## trigonal Ga<sub>3</sub>NPSb (space group P3m1, #156), strained +0.75% in shear between [0001] and [11-20]
HSE results
computed band gap E<sub>g</sub>: 0.0 eV

## rhombohedral SnZnS<sub>2</sub> (space group R3m, #160)
HSE results
computed band gap E<sub>g</sub>: 1.6 eV

## Ga3AlAsP3 (space group Pmm2)
mBEEF results
computed band gap E<sub>g</sub>: 1.9 eV

## rhombohedral Ca<sub>2</sub>Zn<sub>3</sub>O<sub>5</sub> (space group R-3m, #166)
HSE results
computed band gap E<sub>g</sub>: 3.8 eV

## orthorhombic TiIrCu (space group Cmcm, #63), 5 GPa
v2-sregTM results
computed band gap E<sub>g</sub>: 0.0 eV

## orthorhombic SrAs (space group Immm, #71)
HSE results
computed band gap E<sub>g</sub>: 0.4 eV

## rhombohedral YInSe<sub>2</sub> (space group R3m, #160)
HSE results
computed band gap E<sub>g</sub>: 1.1 eV

## rhombohedral ZrSe<sub>2</sub> (space group R-3m, #166)
r2SCAN+D3(BJ) results
computed band gap E<sub>g</sub>: 0.6 eV
measured: ZrSe2 (1T, P-3m1): band gap = 1.2 eV

## orthorhombic CrIrTe (space group Cmcm, #63), strained +3.6% in shear between [010] and [001]
HSE06+D3(BJ) results
computed band gap E<sub>g</sub>: 0.0 eV

## Cu2ZnGeS2Se2 (space group #42)
MN15-L results
computed band gap E<sub>g</sub>: 0.7 eV
measured: Cu2ZnGeS2Se2 (alloy, I-4): band gap = 1.69 eV (film, external quantum efficiency edge)

## Mg2BeHgZn2Te6 (space group C2)
HSE results
computed band gap E<sub>g</sub>: 2.1 eV

## orthorhombic TiMo<sub>2</sub>Al<sub>9</sub> (space group Fmmm, #69)
r2SCAN+rVV10 results
computed band gap E<sub>g</sub>: 0.0 eV

## zircon-type BNbO<sub>4</sub>
DD-RSH-CAM results
computed band gap E<sub>g</sub>: 5.2 eV

## cubic LiYAuGa (space group F-43m, #216)
HSE results
computed band gap E<sub>g</sub>: 0.0 eV

## Ruddlesden-Popper Sr2TiO4 (space group I4/mmm), +0.75% shear strain between [001] and [110]
HSE results
computed band gap E<sub>g</sub>: 3.5 eV
measured: unstrained Sr2TiO4 (I4/mmm): band gap = 3.52 eV (powder, 295 K, diffuse reflectance)

## SrMg2Si2 (space group I4/mmm), on the lattice of BaMg2Si2
GGA-PBEsol results
computed band gap E<sub>g</sub>: 0.0 eV